First-principles data

Formula  Symmetry  experiment  Theory  Remark  Result
CaFe3Ti4O12  Im-3  -  r²SCAN+U  the magnetic order is undecided  net magnetic moment 0.60 μB/atom
PrRuSi2  P21/m  -  r2SCAN meta-GGA  -  formation energy -0.88 eV/atom
Li2(N3)Br  P-4m2  -  GGA-PBE  -  net magnetic moment 0.00 μB/atom
TiP2  Pnma  -  r2SCAN meta-GGA  -  formation energy -0.88 eV/atom
FeCl3  C2/m  FeCl3 (R-3): density 2.898 g/cm³ (298 K)  r²SCAN+U  -  density 2.15 g/cm³; energy above competing phases 77 meV/atom
Ca2MnO3  Fddd  -  HSE06 hybrid DFT  -  net magnetic moment 0.00 μB/atom
Lu6Ni2Pd  Immm  -  r2SCAN meta-GGA  -  formation energy -0.42 eV/atom
Mg4SiTe2  P3m1  -  r²SCAN+rVV10  -  net magnetic moment 0.00 μB/atom
CdPtF6  R-3  density 6.28 g/cm³ (LiSbF6 type, powder)  GGA-PBE  -  density 5.81 g/cm³; energy above competing phases -100 meV/atom; cohesive energy 3.35 eV/atom
TaVB2  Amm2  -  r2SCAN meta-GGA  -  net magnetic moment 0.00 μB/atom
NpF4  I422  -  r2SCAN meta-GGA  -  volume 13.8 Å³/atom
La2BeNiO6  Fm-3m  -  r²SCAN+U  -  calculated least direct gap 1.03 eV
LiSc4Si3  P-31m  -  GGA-PBE  -  net magnetic moment 0.00 μB/atom
La3ZrSb5  P63/mcm  -  r2SCAN meta-GGA  -  formation energy -1.23 eV/atom
LiSr2Ag  Fm-3m  -  r2SCAN meta-GGA  -  volume 32.6 Å³/atom
MnF3  R-3  -  r²SCAN+U+rVV10  -  net magnetic moment 1.00 μB/atom
ordered EuCd0.5Zn0.5  Fm-3m  -  r2SCAN meta-GGA  -  density 7.17 g/cm³; cohesive energy 2.05 eV/atom; states at Fermi level 0.69 per eV per atom
KHfO2F  P4/mmm  -  HSE06 hybrid DFT  -  calculated band gap 4.64 eV
LuCuP2Se6  P21  -  HSE06 hybrid DFT  -  calculated least direct gap 2.49 eV
Eu2RuGe  Amm2  -  r2SCAN meta-GGA  -  formation energy -0.39 eV/atom
Nb2Co4GaGe  P4/mmm  -  r2SCAN meta-GGA  -  formation energy -0.30 eV/atom
Sr2FeO3F  P4/mmm  -  r²SCAN+U  -  net magnetic moment 0.00 μB/atom
CeIr3  P63/mmc  CeIr3 (R-3m): volume 17.65 Å³/atom (diffraction)  GGA-PBE  -  volume 17.2 Å³/atom
NpTe  Fm-3m  -  r2SCAN meta-GGA  -  density 9.63 g/cm³; cohesive energy 4.65 eV/atom; states at Fermi level 0.83 per eV per atom